Computed values

ZnSn₂PbS₄ (Cm, No. 8), under biaxial strain of -3% in the (100) plane by HSE06 -> calculated minimum direct band gap 1.831 eV, strain energy 7.446 meV per atom, ⟨σ∥⟩ (tension positive) -1.578 GPa
Sc₃LuN₄ (P6̄m2, No. 187) by SevenNet-0 (machine-learned potential) -> elastic stiffness constant C44 104.7 GPa, νH 0.313
Mg2AuAg (I-4m2) by PET-OMAD-S (machine-learned potential) -> incompressibility 79 GPa
CaAlGa3O7 (P1), +2% uniaxial strain along [010] by HSE06 -> longest O–neighbour distance in the first coordination sphere 1.891 Å, average strain perpendicular to the loading direction -0.762 %
wolframite TaInO₄ (P2/c, No. 13), uniaxial [010] strain of -1% by r²SCAN -> length of lattice vector a 4.867 Å, unit-cell edge length b 5.741 Å, unit-cell edge length c 5.175 Å, density ρ 8.265 g cm⁻³, average nearest-neighbour interatomic distance 1.961 Å, minimum first-shell coordination distance d_min of Ta 1.890 Å [expt.: TaInO4 (wolframite, P2/c): a = 4.826, b = 5.775, c = 5.155 Å (powder XRD, on the paper's own axes)]
GaZr₂C (R3m, No. 160) by r²SCAN+rVV10 -> volume per atom 16.9 Å³ per atom
Ga₃CuP₂S₂ (P4̄m2, No. 115) by PBEsol -> volume per atom 19.2 Å³ per atom
NiPt2Ag3Bi6 (R-3) by HSE06 -> DOS within ~0.4 eV of EF 0.301 states/eV per atom, Hill-averaged shear modulus GH 22.23 GPa, VRH Young's modulus 60.71 GPa, maximum phonon frequency at Γ (simulation cell) 162.7 cm⁻¹, excess enthalpy over a mechanical mixture of P3̄m1 PtAgBi₂ and P3̄m1 NiAgBi₂ 1.123 meV per atom, νH 0.366
Be₅Cd₂Te₇ (R3m, No. 160) by HSE06 -> calculated minimum direct band gap 2.513 eV
InMoTiC (P6̄m2, No. 187) by r²SCAN -> DOS within ~0.2 eV of EF 0.462 states/eV per atom
GaIrNb (P6̄2m, No. 189) by LDA -> DOS within ~0.2 eV of EF 0.386 states/eV per atom
WHfO₅ (Amm2, No. 38) by optB88-vdW -> calculated energy gap 0.00 eV
VKBr₅Cl (Imm2, No. 44) by vdW-DF3-opt1 -> volume per atom 29.5 Å³ per atom
Mn₂La₂O₃S₂ (I4/mmm, No. 139) by PET-OMat-S (machine-learned potential) -> volume per atom 17.5 Å³ per atom
Lu2Se3 (C2/c) by r²SCAN -> volume per atom 26.9 Å³ per atom
PtRbF₆ (R3̄m, No. 166) by PBEsol -> E_f -1.77 eV per atom